| Compound | Symmetry | Theory | Result | expt. |
|---|---|---|---|---|
| α-Ti$_{3}$AlC$_{2}$ | - | r2SCANh | unit cell dimension a 3.062 angstrom; cell parameter along the c axis 18.563 angstrom | a = 3.072 Å (hexagonal MAX phase (312), synchrotron powder XRD) |
| GdPt | Pnma | GGA-PBE | unit cell dimension a 7.179 angstrom; lattice parameter b 4.531 angstrom; cell parameter along the c axis 5.653 angstrom | a = 7.088, b = 4.499, c = 5.591 Å (polycrystal, diffraction, on the paper's own axes) |
| delafossite AgInO$_{2}$ | R$\bar{3}$m | optB88-vdW | unit cell dimension a 3.314 angstrom; cell parameter along the c axis 19.068 angstrom | a = 3.276, c = 18.875 Å (3-layer polytype, powder X-ray diffraction) |
| Yb2Ti2O7 | Fd-3m | BEEF-vdW | unit cell dimension a 10.177 angstrom | a = 10.03 Å (pyrochlore) |
| spinel ZnFe2O4 | Fd-3m | GGA-PBEsol | unit cell dimension a 8.067 angstrom | a = 8.441 Å (spinel, synthetic) |
| Ti$_{2}$Ag | I4/mmm | r2SCAN+rVV10 | unit cell dimension a 2.928 angstrom; cell parameter along the c axis 11.822 angstrom | a = 2.96, c = 11.85 Å (MoSi2 type (C11b), converted to the accepted unit cell) |
| spinel MnFe$_{2}$O$_{4}$ | - | r²SCAN | unit cell dimension a 8.456 angstrom | a = 8.474 Å (spinel, synthetic) |
| C15 LaRh$_{2}$ | - | revPBE+D3 | unit cell dimension a 7.569 angstrom | a = 7.646 Å (C15, X-ray diffraction) |
| La$_{2}$MgTiO$_{6}$ | P2$_{1}$/c | LAK | unit cell dimension a 5.597 angstrom; lattice parameter b 5.623 angstrom; cell parameter along the c axis 9.700 angstrom; crystallographic angle β 125.17 deg | a = 5.564 Å (powder XRD, on the paper's own axes) |
| topaz-OH (Al$_{2}$SiO$_{4}$(OH)$_{2}$) | Pnma | BEEF-vdW | unit cell dimension a 9.053 angstrom; lattice parameter b 8.650 angstrom; cell parameter along the c axis 4.724 angstrom | - |
| K$_{3}$CdB$_{5}$O$_{10}$ | P2$_{1}$/c | optB88-vdW | unit cell dimension a 7.519 angstrom; lattice parameter b 18.801 angstrom; cell parameter along the c axis 8.390 angstrom; crystallographic angle β 120.28 deg | - |
| orthorhombic perovskite LaInO$_{3}$ | - | RPBE | unit cell dimension a 6.050 angstrom; lattice parameter b 8.450 angstrom; cell parameter along the c axis 5.815 angstrom | a = 5.932, b = 8.214, c = 5.718 Å (powder XRD, on the paper's own axes) |